With r2SCAN, we obtain for 3R-CuAlO2 a length of lattice vector a of 2.843 Å, a length of lattice vector c of 16.97 Å, a mass density of 5.138 g/cm3, a ⟨d_NN⟩ of 1.875 Å, a d_min(Cu–first shell) of 1.866 Å and a maximum first-shell bond length around copper of 1.866 Å. Measurements on CuAlO2 (R-3m) find a = 2.861, c = 16.974 Å (powder X-ray diffraction) and a density of 5.104 g/cm³ (rhombohedral, X-ray).
Calculations on HfTaPtSe6 (space group P3m1) with mBEEF (remark: doubtful: it includes the strain energy of another functional's geometry) yield a ΔH_f of -0.8 eV atom⁻¹.